Computed values

- VFe3Si2 in No. 164: r²SCAN largest atomic moment 1.03 μB, magnetisation 0.00 T, size of the spin polarisation at Fermi level 0.0 %
- LiMnRe3O12 in No. 146: r2SCAN+U largest atomic moment 4.20 μB, magnetisation 0.00 T, lead of parallel spins over the best other order -4 meV per magnetic atom
- SrAl2UO6 in Pmn21: r²SCAN (remark: the magnetic order is undecided) largest atomic moment 1.69 μB, magnetisation 0.22 T, lead of parallel spins over the best other order 0.0 meV per magnetic atom
- titanium dichloride (TiCl2) in No. 164: HSE06 largest atomic moment 1.53 μB, magnetisation 0.00 T, lead of parallel spins over the best other order -38 meV per magnetic atom
- SrMgMn3Te5 in No. 20: r²SCAN largest atomic moment 4.46 μB, magnetisation 0.00 T, lead of parallel spins over the best other order -77 meV per magnetic atom
- spinel cadmium ferrite in No. 227: r2SCAN+rVV10 largest atomic moment 3.90 μB, magnetisation 0.00 T, lead of parallel spins over the best other order -59 meV per magnetic atom
- Ce2NiAs2 in P63/mmc: r²SCAN (remark: the magnetic order is undecided) largest atomic moment 0.92 μB, magnetisation 0.20 T, size of the spin polarisation at Fermi level 78 %, lead of parallel spins over the best other order 1 meV per magnetic atom
- WMnP in No. 62: r²SCAN largest atomic moment 3.60 μB, magnetisation 0.00 T, size of the spin polarisation at Fermi level 0.0 %, lead of parallel spins over the best other order -57 meV per magnetic atom
- RbVBr3 in No. 194: PBE largest atomic moment 2.38 μB, magnetisation 0.00 T, lead of parallel spins over the best other order -155 meV per magnetic atom [experimental value: ordered moment = 1.53 μB (for V, neutron diffraction)]
- Li2V5F12 in No. 147: r2SCAN+rVV10 (remark: the magnetic order is undecided) largest atomic moment 2.24 μB, lead of parallel spins over the best other order -124 meV per magnetic atom
- B27 iron monoboride: r²SCAN largest atomic moment 2.19 μB, magnetisation 0.00 T, size of the spin polarisation at Fermi level 0.0 %, lead of parallel spins over the best other order -11 meV per magnetic atom [experimental value: ordered moment = 1.1 μB (for Fe, 4 K, magnetisation), saturation moment per atom = 0.56 μB (FeB type, bulk magnetic measurements)]
- RbFeTe2 in C2/c: r2SCAN+rVV10 largest atomic moment 3.33 μB, magnetisation 0.00 T, lead of parallel spins over the best other order -366 meV per magnetic atom